DFT results

cubic Sc2Os6C (scandium osmium carbide) in Fm-3m, wavelength: 633, thickness: 10 | r²SCAN | smallest principal value of ħω_p 4.65 eV | reflectance R at λ = 633 nm 54 % | plasmonic quality factor −ε1/ε2 at 633 nm 0.31 | CIELAB L* 72 | CIELAB red–green component 11 | color coordinate b* -4
orthorhombic HgZn2S3 (mercury zinc sulfide) in Imm2 | r2SCAN+rVV10 | lowest optical phonon frequency at Γ 38 cm^-1 | highest Γ-point phonon frequency including LO–TO splitting 345 cm^-1
hexagonal Laves phase Al2Zr | r²SCAN | volume 17.6 Å3/atom
tetragonal LiPt2B2 (lithium platinum boride) in I4/mmm, wavelength: 633, thickness: 10 | PBEsol, for the best-conducting or the mean polarisation | first plasmon energy Ep (best-conducting or mean polarisation) 22.29 eV
SrZn4 in I4/mmm | r²SCAN | mass density 5.79 g/cm^3 | formation energy with respect to competing phases 18 meV per atom | cohesive energy Ec 1.78 eV/atom | Fermi-level density of states 0.48 per eV per atom
orthorhombic Zr2CoP (zirconium cobalt phosphide) in Pmmn | r²SCAN | site magnetic moment (max.) 0.77 Bohr magnetons | magnetisation μ0M 0.00 T | magnitude of the spin polarization at the Fermi level 0.0 % | lowest energy among non-FM spin configurations, referenced to FM -13 meV per magnetic atom
tetragonal FInN2Zn2 in I-4m2 | Pollmann-Büttner model on r2SCAN+rVV10, with the ions' screening | binding energy of the direct exciton including lattice screening 0.0098 eV | radius of the direct exciton with lattice screening 57.9 angstrom
hexagonal intermetallic LaPd2Al3 in P6/mmm | r²SCAN | r2SCAN square-wire resistivity ρ (w = 8 nm, T = 300 K) 26.7 micro-ohm cm
Ge2(BO3)I in P321 | r2SCAN+rVV10 | magnetic moment per atom 0.00 Bohr magnetons per atom
CdWN2 in P63/mmc | r²SCAN | magnetic moment per atom 0.00 Bohr magnetons per atom
cubic double perovskite AgCs2I6Sb | r2SCAN+rVV10, averaged at 300 K | average effective mass of holes 0.32 m₀
vacancy-ordered double perovskite Cl6Cs2Ti | r2SCAN+rVV10 | mass density 3.34 g/cm^3 | cohesive energy Ec 3.83 eV/atom; vs lab value: density 3.28 g/cm³ (298 K)
triclinic Pb2HgBr6 (lead mercury bromide) in P-1 | r²SCAN | electron band mass 1.41 m₀
orthorhombic NaAlF4 (sodium aluminum fluoride) in Pnma | r²SCAN | calculated band gap 7.55 eV
monoclinic ordered AgTe0.5S1.5 in Cc | r2SCAN+rVV10 | ΔHf -0.09 eV/atom
rhombohedral Cl3GeRb in R3m | HSE | calculated Eg (direct) 2.04 eV; vs lab value: Cl3GeRb (P21/m): optical gap 3.9 eV (powder, UV-visible absorption edge)
tetragonal CdGeSe4Zn in I-4 | DD-RSH-CAM with spin-orbit coupling | calculated DD-RSH-CAM minimum direct gap minus fundamental gap 0.00 eV
KOCN in Pnma | GGA-PBEsol | volume 19.6 Å3/atom
SrZn2Ge2 in I4/mmm | r²SCAN | flat-surface absorptance averaged over the solar spectrum 48 % | plasmonic quality factor −ε1/ε2 at 800 nm 0.00 | reflectance R at λ = 800 nm 51 % | visible light transmittance of a film 10 nm thick 20 % | difference in reflectivity between polarization directions at a wavelength of 800 nm 7 points
tetragonal intermetallic Hg2Cd in I4/mmm, wavelength: 413, thickness: 10 | r²SCAN | color coordinate b* 9 | C* 9 | flat-surface absorptance averaged over the solar spectrum 21 % | visible light transmittance of a film 10 nm thick 29 % | energy width of the hyperbolic regime 0.00 eV | difference in reflectivity between polarization directions at a wavelength of 413 nm 34 points
hexagonal BaO (barium oxide) in P63/mmc | DD-r2SCANH with spin-orbit coupling | offset of the lowest direct gap above the band gap computed with DD-r²SCANH 0.03 eV
Cs2ZrCl6 in Fm-3m | an optimally tuned hybrid (PBE-based, with a spin-orbit correction) | offset of the lowest direct gap above the band gap, calculated with the optimally tuned hybrid 0.00 eV
hexagonal PbTe (lead telluride) in P63/mmc | HSE | calculated band gap 0.81 eV; vs lab value: PbTe (phase not stated): band gap 0.32 eV (290 K, direct, at L point)
orthorhombic Br2Cl2Cu2Zn in Fmm2 | the Bethe-Salpeter equation (on r2SCAN's bands) | lowest singlet exciton binding energy from the Bethe–Salpeter equation 0.301 eV | energy offset ΔE of the lowest optically bright exciton from the lowest singlet state 0.000 meV | first bright exciton's total oscillator strength 0.14 per nm³ | first bright exciton's oscillator strength in its most strongly absorbed polarisation 0.4 per nm³
rhombohedral Ba2O6SbTa in R3 | a calculation of effective masses (r2SCAN on HSE06's structure, without spin-orbit coupling) | hole effective mass in the lightest direction 0.76 m₀ | largest principal effective mass of holes 1.01 m₀ | energy separation to the next band at the valence band maximum 1.95 eV | smallest splitting between the lowest and next conduction bands near the conduction band minimum 0.25 eV | minimum splitting between the top two valence bands near the VBM 1.80 eV
tetragonal CuPSiZr in P4/nmm | r2SCAN+rVV10 | energy width of the hyperbolic regime 0.00 eV | C* 4 | CIELAB L* 75 | CIELAB red–green component -1 | color coordinate b* 3 | smallest principal value of ħω_p 2.22 eV
YInGa2 in P4/mmm | r²SCAN | ΔHf -0.51 eV/atom
VCoB3 in Cmcm | r²SCAN | volume 7.7 Å3/atom; vs lab value: volume 7.95 Å³/atom (diffraction)
delta-AuSn in P63/mmc | anisotropic Eliashberg theory in PBEsol | superconducting critical temperature Tc (anisotropic Migdal–Eliashberg) 0.5 K; vs lab value: superconducting temperature 1.25 K (B8_1)
triclinic AsNa2SbSe4 in P1 | a fit to the RPA's screening (on r2SCAN's bands) | inverse screening length 1.13 Å⁻¹
orthorhombic Ba3NNbSb2Te in Pnma | r²SCAN | magnetic moment per atom 0.00 Bohr magnetons per atom
B1 CdS | HSE06+D3 | magnetic moment per atom 0.00 Bohr magnetons per atom